Calculations on SrSn2Te3 [C2/m] with LDA yield a cell volume per atom of 32.3 A^3/atom.
Calculations on CdZnS2 [Pmc21] with HSE06 yield a cell volume per atom of 22.6 A^3/atom.
Calculations on MoPt3Cu2 [P4/mmm] with r2SCAN yield a cell volume per atom of 14.1 A^3/atom.
Calculations on Cd2OS [Pmmn] with PBEsol yield a cell volume per atom of 17.2 A^3/atom.
With vdW-DF3-opt2, we obtain for ScBN2 [P3m1] a cell volume per atom of 10.1 A^3/atom.
With PET-OMat-S (machine-learned potential), we obtain for Ta2VFe [P4/mmm] a cell volume per atom of 15.0 A^3/atom.
With r2SCAN+rVV10, we obtain for pucherite (BiVO4) a cell volume per atom of 13.1 A^3/atom. As measured, it has a volume of 13.46 Å³/atom (diffraction).
Calculations on GaAl2In2BP6 [Cm] with HSE06 yield a cell volume per atom of 20.3 A^3/atom.
Calculations on ScNiZnAl [Imm2] with vdW-DF2 yield a cell volume per atom of 15.8 A^3/atom.
Calculations on Sr3TaNbO8 [R3m] with r2SCAN yield a cell volume per atom of 15.8 A^3/atom.
Calculations on ordered In2BiSe0.5S3.5 [Cm] with PBEsol yield a cell volume per atom of 26.0 A^3/atom.
Calculations on Nb2W [I4/mmm] with PBEsol yield a cell volume per atom of 16.8 A^3/atom.
With MACE-MPA-0 (machine-learned potential), we obtain for Y4Cu3Zn [P4/mmm] a cell volume per atom of 21.7 A^3/atom.
Calculations on Sb2OS2 [C2/m] with SevenNet-0 (machine-learned potential) yield a cell volume per atom of 23.9 A^3/atom. Experiment gives Sb2OS2 (P-1) a volume of 21.36 Å³/atom (diffraction).
Calculations on MgBe2N2 [P-3m1] with r2SCAN yield a cell volume per atom of 7.6 A^3/atom. As measured, it has a volume of 7.70 Å³/atom (diffraction).
With PET-OMat-S (machine-learned potential), we obtain for Zr2Ge [I4/mmm] a cell volume per atom of 20.2 A^3/atom.
With HSE06, we obtain for FeB-type TiSi [Pnma] a cell volume per atom of 14.6 A^3/atom.
With r2SCAN, we obtain for BaCa2Mg [P4mm] a cell volume per atom of 42.6 A^3/atom.
With HSE06, we obtain for K2Sn3Te5 [C2/m] a cell volume per atom of 38.0 A^3/atom.
Calculations on MgSc6Sn [P-6m2] with SCAN+rVV10 yield a cell volume per atom of 23.2 A^3/atom.
Calculations on CaPdAl2Ge [Fmm2] with PBEsol yield a cell volume per atom of 18.7 A^3/atom.
Calculations on Sn2PtS2Se4 [Cm] with r2SCAN+D3(BJ) yield a cell volume per atom of 23.8 A^3/atom.
With PET-OMat-S (machine-learned potential), we obtain for Pb2CdSeTe2 [C2/m] a cell volume per atom of 32.0 A^3/atom.
Calculations on ordered Hg0.5Zn0.5Te [Pmn2_1] with HSE06 yield a cell volume per atom of 32.0 A^3/atom.
With r2SCAN+D3(BJ), we obtain for Hf2TiS3Se3 [R3] a cell volume per atom of 22.6 A^3/atom.
Calculations on SrBiO2Cl [P21/m] with r2SCAN+D4 yield a cell volume per atom of 21.7 A^3/atom.
With r2SCAN, we obtain for MgPbSnSe3 [P3m1] a cell volume per atom of 25.9 A^3/atom.
With PBEsol, we obtain for ordered Hf0.5Zr1.5MoGe2 [Amm2] a cell volume per atom of 17.3 A^3/atom.
Calculations on BaGe2 [P4_332] with HSE06 yield a cell volume per atom of 27.8 A^3/atom. In the lab, BaGe2 (I41/amd) shows a volume of 27.76 Å³/atom (diffraction).
With PET-MAD-S 1.6 (machine-learned potential), we obtain for Sb6TeSe3 [Pm] a cell volume per atom of 29.1 A^3/atom.
Calculations on NbRhNi2 [Pmmn] with r2SCAN+rVV10 yield a cell volume per atom of 12.8 A^3/atom.
With PBEsol, we obtain for ordered Al0.25Ga1.75GeO5 [P2] a cell volume per atom of 12.3 A^3/atom.